| compound | symmetry | case | method | remark | result | measured |
|---|---|---|---|---|---|---|
| Tl5Te3 | I4/mcm | +2% biaxial strain in the (100) plane | GGA-PBEsol | - | atomic volume 31.4 A^3/atom | unstrained Tl5Te3 (I4/mcm): volume 31.44 Å³/atom (diffraction) |
| wurtzite GaN | P63mc | - | GGA-PBE | - | static dielectric constant 10.9 | static permittivity 9 (hexagonal, 298 K) |
| BaBr2 | P-62m | on the lattice of BaCl2 | PET-OMAD-S (machine-learned potential) | - | incompressibility 61 GPa | unstrained BaBr2 (Pnma): bulk modulus 38.6 GPa |
| La3LuO6 | Pm | - | GGA-PBE | - | ρ 7.129 g/cm^3; mean distance to the closest neighbouring atom 2.294 Å; lattice parameter a 6.196 Å; lattice constant b 3.983 Å; cell parameter along the c axis 6.505 Å; cell angle beta (conventional cell) 93.83 ° | - |
| TiSn4S10 | P-3m1 | - | PBE+D3(BJ) | - | ρ 4.300 g/cm^3; mean distance to the closest neighbouring atom 2.548 Å; lattice parameter a 3.615 Å; cell parameter along the c axis 28.78 Å; average Ti-site bond length (6 nearest neighbors) 2.469 Å | - |
| CaF2-type PtIn2 | - | - | DFT-LDA | doubtful: it includes the strain energy of another functional's geometry | formation enthalpy -0.47 eV/atom | - |
| TiTaWSi6 | No. 3 | uniaxial [001] strain of +3%, laterally clamped | r2SCAN meta-GGA | - | average DOS within approximately ±0.2 eV of the Fermi level 0.326 states/eV per atom; E_strain 13.88 meV per atom; axial stress under uniaxial loading (tensile positive) 10.36 GPa | - |
| Ga2AlNBi2 | I-4m2 | - | r2SCAN meta-GGA | doubtful: it includes the strain energy of another functional's geometry | formation enthalpy 0.28 eV/atom | - |
| Er3V9Pd2 | No. 71 | - | GGA-PBE | - | atomic volume 17.6 A^3/atom | - |
| HfZrGeSiO8 | No. 82 | +1.6% equibiaxial strain in (001), other strain components zero | PET-MAD-S 1.6+D3(BJ) (machine-learned potential) | - | E_strain 9.791 meV per atom; half-trace of the in-plane stress tensor (compression negative) 9.433 GPa | - |
| α-gallium oxide | No. 167 | - | PET-OMat-S (machine-learned potential) | - | atomic volume 10.1 A^3/atom | Ga2O3 (C2/m): volume 10.44 Å³/atom (273 K, diffraction) |
| InHF2 | No. 123 | - | DFT-LDA | - | atomic volume 15.9 A^3/atom | - |